Simulation summary

Within DFT-PBEsol, orthorhombic Al2NP (No. 26) (-3% equibiaxial strain in (010)) is found to have a computed band gap of 0.26 eV. ZrHf3N4 (I4/mmm) (on the lattice of ZrTi3N4) was studied in DFT (r2SCAN), where its density of states N(E) averaged over approximately EF ± 0.2 eV equals 0.252 states/eV per atom. orthorhombic HfNb2Mo3 (No. 65) was studied in MACE-MPA-0 (machine-learned potential) (remark: without LO-TO splitting), where its highest phonon wavenumber at q = 0 (without LO–TO splitting) equals 216 cm^-1. InAl2P2Sb (P3m1) was studied in PET-MAD-S 1.6 (machine-learned potential), where its V/N equals 24.7 A^3/atom. Within DFT (r2SCAN), rhombohedral HgAlPSe (No. 160) (remark: doubtful: two programs disagree under PBEsol) is found to have a κph ∥ c at 300 K of 2.164 W/m·K and an orientation-averaged phonon thermal conductivity at 300 K for isotopically pure material of 3.379 W/m·K. When AgAlO2 (Pna21) is measured, the optical gap is 2.8 eV (give or take 0.1, at an unstated temperature, by diffuse reflectance, on a powder). Within hybrid DFT (HSE06), β-AgAlO2 (+3% axial strain in the [001] direction) is found to have a computed band gap of 2.41 eV. Within DFT-PBEsol, ScRuGa (Cmcm) (remark: without LO-TO splitting) is found to have a highest phonon wavenumber at q = 0 (without LO–TO splitting) of 287 cm^-1. Within HSE12, cubic HfAgZn2 (No. 216) (remark: without LO-TO splitting) is found to have a highest phonon wavenumber at q = 0 (without LO–TO splitting) of 173 cm^-1. tetragonal Ca2La4Mn2ON (No. 139) was studied in hybrid DFT (HSE06), where its heat of formation equals -0.81 eV/atom. Within RPA@r²SCAN, rhombohedral YScAl2O6 (No. 148) is found to have a heat of formation of -3.48 eV/atom. When FeV (Pm-3m) is measured, the ordered moment is 1.14 μB (CsCl type, ordered, for Fe, approximate, derived from sublattice moments of 80% ordered sample). Within HLE17, cubic FeV (No. 221) (remark: doubtful) is found to have a density of states N(E) averaged over approximately EF ± 0.2 eV of 1.118 states/eV per atom, an average Fermi velocity of 3.841 10⁵ m/s, a near-EF spin polarization of 45.43 % and a max. atomic spin moment ms of 2.537 μB. Within DFT (r2SCAN), orthorhombic NbPt (No. 38) is found to have a unit cell dimension a of 4.671 Å, a b lattice parameter of 8.331 Å, a c-axis length of 5.116 Å, a density ρ of 14.41 g cm⁻³, an average nearest-neighbor distance of 2.720 Å and a shortest center-to-vertex distance in the Nb coordination polyhedron of 2.693 Å. Ga4AlP2As3 (R3m) (+3% biaxial strain in the (0001) plane) was studied in GFN1-xTB (tight binding), where its minimum optical phonon frequency ω_min at the Γ point (imaginary modes negative) equals 39.93 cm^-1. When TiAu (orthorhombic Pmma) is measured, a = 4.622, b = 2.914, c = 4.897 Å (5 K, neutron powder diffraction, on the paper's own axes). B19 TiAu (Pmma) (-3% biaxial strain in the (100) plane) was studied in DFT (r2SCAN), where its unit cell dimension a equals 4.702 Å, its b lattice parameter equals 2.873 Å, its c-axis length equals 4.793 Å, its density ρ equals 12.56 g cm⁻³, its average nearest-neighbor distance equals 2.778 Å and its shortest center-to-vertex distance in the Ti coordination polyhedron equals 2.778 Å. Within hybrid DFT (HSE06), trigonal V6CN5 (No. 164) is found to have a minimum optical phonon frequency ω_min at the Γ point (imaginary modes negative) of 110.5 cm^-1. Within HSE06+BSE, rhombohedral AcKSe2 (No. 166) (-3% equibiaxial strain in (0001)) is found to have a ground-state direct-exciton binding energy of 0.460 eV, an energy of the lowest optically active exciton of 2.916 eV and an index of refraction at 589 nm (excitons included) of 2.538.